Calculated properties

| Compound | Space group | Case | Method | Remark | Result | observed |
|---|---|---|---|---|---|---|
| RuCaSrO₄ | I4mm, tetragonal | - | PBE | - | N(E) within ~0.2 eV of EF 0.454 states/eV per atom | - |
| NbV₂TiO₈ | Pmmm, orthorhombic | - | PBE | - | magnetic moment per atom 0.2 μB per atom | - |
| CoCrO4 | Pnma | +1.5% shear strain between [001] and [100] | PBEsol | - | theoretical VBM–CBM gap 0.0 eV | - |
| A15 Cr₃Si | - | - | PBE | - | lattice parameter a 4.516 angstrom; mass density 6.638 g cm⁻³; average nearest-neighbor distance 2.325 angstrom; min. Cr–1NN distance 2.258 angstrom; distance from chromium to the furthest atom in its first coordination sphere 2.765 angstrom | a = 4.56 Å, density = 6.4 g/cm³ |
| HfZr₂CN₂ | I4/mmm, tetragonal | - | PET-MAD-S 1.6 (machine-learned potential) | - | c44 122.2 GPa; νH 0.210; isotropic aggregate VP 6.745 km s⁻¹; isotropic aggregate VS 4.085 km s⁻¹; θD^el 582.9 K | - |
| WS₃ | P6/mmm, hexagonal | at 3 GPa | PBEsol | - | average volume per atom 26 A^3/atom | - |
| LuSi2TaO8 | I-4m2 | - | MACE-MPA-0 (machine-learned potential) | without LO-TO splitting | highest optical phonon frequency at Γ 1018 cm^-1 | - |
| rhombohedral KO₃I | R3m, rhombohedral | - | r²SCAN | - | mh* (harmonic average over directions) 0.751 m_0 | - |
| Si₂CGe | Cm, monoclinic | +2.4% uniaxial strain along [100] | r²SCAN | - | N(E) within ~0.4 eV of EF 0.159 states/eV per atom | - |
| γ′-Co₃Ta | - | - | PET-OMat-S (machine-learned potential) | - | min. optical phonon freq. at Γ (imag. as negative) 164.3 cm^-1 | - |
| CdZnF4 | - | sheet, +2.4% uniaxial strain along a shortest lattice vector | PBEsol | - | in-plane lateral strain -0.858 % | - |
| InSc₂N₃ | P3̄m1, trigonal | +1% biaxial strain in the (10-10) plane | r2SCAN+D3(BJ) | - | mh* (harmonic average over directions) 0.438 m_0 | - |
| SnMoSi | P3₂12, trigonal | -3% biaxial strain in the (0001) plane, other dimensions held | PBEsol | - | average nearest-neighbor distance 2.687 angstrom; min. Mo–1NN distance 2.674 angstrom; distance from molybdenum to the furthest atom in its first coordination sphere 2.797 angstrom | - |
| In4PAs2Sb | Amm2 | - | PBE | - | formation energy per atom -0.2 eV atom⁻¹ | - |
| WNbSi₄ | Amm2, orthorhombic | +2.4% biaxial strain in the (010) plane, other dimensions held | PBE | - | N(E) within ~0.2 eV of EF 0.611 states/eV per atom; average in-plane stress (tensile positive) 8.418 GPa | - |
| TiZrSi₄ | C2/m, monoclinic | +0.8% biaxial strain in the (100) plane | PBEsol | - | N(E) within ~0.4 eV of EF 0.278 states/eV per atom; E(ε) − E(0) 1.920 meV atom⁻¹; average in-plane stress (tensile positive) 2.574 GPa | - |
| VTiO₄ | P2₁/c, monoclinic | -1% biaxial strain in the (001) plane | PBEsol | - | magnetic moment per atom 0.2 μB per atom | - |
| BeSe | P4₂/mnm, tetragonal | - | PET-MAD-S 1.6 (machine-learned potential) | - | average volume per atom 18 A^3/atom | - |
| SnSe₂ | - | atomically thin sheet | PBEsol | - | E_vac − E_VBM 6.0 eV | - |
| LaEuP2O8 | I-4m2 | +2% biaxial strain in the (110) plane | PBEsol | - | lattice parameter a 7.081 angstrom; cell length c 6.339 angstrom; mass density 5.030 g cm⁻³; average nearest-neighbor distance 1.696 angstrom; min. O–1NN distance 1.552 angstrom; distance from oxygen to the furthest atom in its first coordination sphere 1.556 angstrom | - |
| GaB₂N₃ | R32, rhombohedral | - | r2SCAN+D3(BJ) | - | theoretical VBM–CBM gap 1.1 eV | - |
| AlRuCo₂ | Fm3̄m, cubic | - | PBE | - | N(E) within ~0.2 eV of EF 0.645 states/eV per atom; average electron speed at the Fermi level 3.558 10⁵ m/s; spin polarization near EF -15.37 %; highest spin moment of any atom 1.521 Bohr magnetons | - |
| LaYLu2O6 | P-3m1 | - | LDA | doubtful: it includes the strain energy of another functional's geometry | formation energy per atom -3.8 eV atom⁻¹ | - |
| Bi₃V₂LiO₈ | Cm, monoclinic | - | r²SCAN | - | magnetic moment per atom 0.3 μB per atom | - |